Calculated properties

Within MACE-MPA-0 (machine-learned potential), orthorhombic Ba₃WN₃ (Cmcm) is found to have a volume of 23.1 Å³/atom. Within r²SCAN, tetragonal Cu₂TlIn₅P₄S₄ (I4̄2m) is found to have a volume of 23.6 Å³/atom. Within r²SCAN, monoclinic Pd₄CuIn (C2/m) is found to have a volume of 15.2 Å³/atom. Within GGA-PBEsol, tetragonal MgAl₂Se₄ (I4̄) is found to have a volume of 25.0 Å³/atom. D024 TiNi₃ was studied in PET-OMat-S (machine-learned potential), where its volume equals 11.7 Å³/atom. In experiments on TiNi3 (P63/mmc), the volume is 11.67 Å³/atom (diffraction). Within PET-OMat-S+D3(BJ) (machine-learned potential), orthorhombic MgSn₂As₂ (Cmc2₁) (uniaxial [100] strain of -1%) is found to have a volume of 23.9 Å³/atom. tetragonal EuSrTi₂O₆ (I4̄2m) ((001) in-plane biaxial strain of -1.5%) was studied in GGA-PBEsol, where its volume equals 11.5 Å³/atom. Within PET-OMat-S (machine-learned potential), tetragonal MgPb₂ZnSe₄ (I4̄) is found to have a volume of 32.2 Å³/atom.